First-principles data

Within r²SCAN+U+rVV10, a (010) slab of Na2Li3Fe5O10 (space group Pna21, orthorhombic) is found to have a surface energy γ of 1.4 J/m².
The (100) surface of CuP (space group Pbca) was studied in DFT (r2SCAN), where its E_vac − E_F equals 4.5 eV.
Gd3BiO6 (space group P-3m1, trigonal) was studied in hybrid DFT (HSE06), where its calculated direct band gap equals 3.48 eV.
Within r²SCAN+rVV10, Ge15P8Te3Se (space group Pm-3n, cubic) is found to have a K_0 of 84 GPa.
Within DFT (r2SCAN), the (135) surface of K7La5H2O10 (space group C2/m) is found to have a valence band maximum below the vacuum level of 3.0 eV.
Within a search for surface states (r²SCAN), Nd2Si3O9 (space group P63/mcm, hexagonal) (remark: 4f levels left out) is found to have a calculated total extent of surface states into the band gap of 1.01 eV, a calculated extension of filled surface states into the gap from the valence band edge of 0.92 eV and a calculated energy depth to which empty surface states extend into the bandgap of 0.09 eV.
In on the Ge site in ordered Ge2.5Si0.5As2 (space group C2/m, monoclinic) was studied in the study of a defect (r²SCAN, against HSE06's band edges), where its defect formation energy at mid-gap under the most favorable growth conditions equals 0.99 eV.
He in an interstitial position in pyrochlore La2Zr2O7 was studied in BEEF-vdW (remark: in a cell of 22 atoms), where its binding energy (BE) of one additional He atom equals -0.97 eV and its relaxation volume Ω_rel of an interstitial helium atom equals 3.3 Å^3.
Li12BiNb3O16 (space group R3m, rhombohedral) was studied in hybrid DFT (HSE06), where its calculated direct band gap equals 4.28 eV.
Within DFT (r2SCAN), AgAl2AsS2 (space group Cmc21, orthorhombic) is found to have a calculated density of 3.81 g/cm^3, a ΔE vs. competing phases of 37 meV/atom and an atomization energy per atom of 3.93 eV per atom.
Within DFT (r2SCAN), BeZnGe2As4 (space group I-4, tetragonal) is found to have a heat of formation of -0.2 eV per atom.
Within DFT (r2SCAN), WAl3 (space group C2/m, monoclinic) is found to have a calculated density of 7.32 g/cm^3, a ΔE vs. competing phases of 28 meV/atom, an atomization energy per atom of 4.86 eV per atom and a DOS(E_F) of 0.10 per eV per atom.
Within r²SCAN+rVV10, epsilon-Cu3Sn (space group Pmmn) is found to have a K_0 of 132 GPa. Experiment gives it a bulk modulus of 113.8 GPa (ultrasonic pulse-echo).
Within r²SCAN+rVV10, CoGeSe (space group P21/c, monoclinic) is found to have a magnetization M of 0.0 μB/atom.
Within the study of doping limits (r²SCAN+rVV10, against HSE06's band edges), LaIr4Sn3Sb9 (space group R3, rhombohedral) is found to have an E_F − E_V at the p-type doping limit of -0.29 eV and an E_CBM − E_pin for n-type doping of 0.47 eV.
CsBaCaH3S (space group I4mm, tetragonal) was studied in DFT (r2SCAN), where its K_0 equals 20 GPa.